Crystal & Symmetry & Theory & Remark & Enthalpy of formation [eV atom⁻¹] & experiment \\
\hline
calcium copper germanide (CaCu2Ge2) & I4/mmm & SCAN & doubtful: it includes the strain energy of another functional's geometry & -0.4 & - \\
ZrMoPI & Pmm2 & PET-OMAD-S (machine-learned potential) & doubtful: it includes the strain energy of another functional's geometry & -0.4 & - \\
B3V3N8 & P-6 & PET-OMAD-S (machine-learned potential) & - & -0.7 & - \\
indium aluminum arsenide (In5AlAs6) & Cm & AM05 & doubtful: it includes the strain energy of another functional's geometry & -0.2 & - \\
TaCo7 & P4/mmm & GGA-PBEsol & - & -0.1 & - \\
Fe12As3P4 & P-6 & GGA-PBE & - & -0.3 & - \\
ZrCo6Ge3Si3 & P-6m2 & LDA & - & -0.5 & - \\
ordered Ga0.5Al0.5Ni & Fm-3m & GGA-PBE & - & -0.5 & - \\
tetragonal Mn3Ga & - & SevenNet-l3i5 (machine-learned potential) & - & 0.0 & - \\
lanthanum yttrium nitride (LaY4N5) & R-3m & r²SCAN & - & -1.9 & - \\
ordered Ga0.5Al0.5P & R3m & r²SCAN & - & -0.4 & - \\
zirconium tungsten telluride (ZrWTe4) & Pc & GGA-PBE & - & -0.1 & - \\
CrTiHfN3 & I4mm & BLYP & - & -1.5 & - \\
Ni-Ti compound NiTi2 & Fm-3m & GGA-PBEsol & - & 0.1 & NiTi2 (Fd-3m): formation enthalpy -75.8 kJ/mol (give or take 0.018, by solution calorimetry) \\
ordered MoSe0.25Te1.75 & P3m1 & r²SCAN & doubtful: it includes the strain energy of another functional's geometry & -0.4 & - \\
platinum cobalt germanide (PtCoGe2) & Pmc2_1 & GGA-PBE & - & -0.4 & - \\
ordered Zn0.4Cd0.4Hg0.2Se & P3m1 & PET-MAD-S 1.6 (machine-learned potential) & - & -0.7 & - \\
TiHfNb3Ru5 & Pm & SevenNet-l3i5 (machine-learned potential) & - & -0.4 & - \\
ordered Cd0.5Zn0.5Te & R-3m & GGA-PBE & - & -0.2 & - \\
Fe2Si & P63/mmc & BLYP & doubtful: it includes the strain energy of another functional's geometry & 0.0 & Fe2Si (phase not stated): formation enthalpy -77.9 kJ/mol \\
strontium palladium arsenide (SrPd2As2) & P4/nmm & GGA-PBEsol & doubtful: it includes the strain energy of another functional's geometry & -0.8 & - \\
PbOsPAs & P3m1 & r²SCAN & - & 0.2 & - \\
Ni-Cu compound NiCu3 & P-6m2 & MACE-MPA-0 (machine-learned potential) & - & 0.0 & - \\
Y-Fe-Al compound YFe5Al7 & Imm2 & GGA-PBE & - & -0.4 & - \\
TiMoCSn & Pmm2 & LDA & doubtful: it includes the strain energy of another functional's geometry & 0.8 & - \\
TaWSe4 & P-6m2 & LDA & doubtful: it includes the strain energy of another functional's geometry & -0.7 & - \\
Cd6As3Bi & R-3m & GGA-PBEsol & - & 0.1 & - \\
HfZr3Si4O4 & I4mm & r²SCAN & - & -2.0 & - \\
cubic perovskite potassium cadmium trifluoride & - & PET-MAD-S 1.6 (machine-learned potential) & - & -2.7 & - \\
chromium tin arsenide (Cr3SnAs7) & P-1 & GGA-PBE & - & 0.2 & - \\
Ti2V2Si3Hf & Pm & GGA-PBE & - & -0.4 & - \\
MnZn & Pm-3m & GGA-PBE & doubtful: it includes the strain energy of another functional's geometry & 0.1 & - \\